{"compound": "rock-salt RbI", "space_group": "Fm-3m", "measured": "longitudinal speed of sound 2.25 km/s (at 298 K), transverse speed of sound 1.198 km/s (298 K), Debye temperature 115 K (measured at about half the Debye temperature)", "method": "r2SCAN+rVV10", "longitudinal speed of sound [km/s]": 2.38, "transverse speed of sound [km/s]": 1.28, "Debye temperature [K]": 107}
{"compound": "thallium bismuth telluride", "space_group": "No. 166", "method": "HSE06", "volume [Å³ per atom]": 35.5}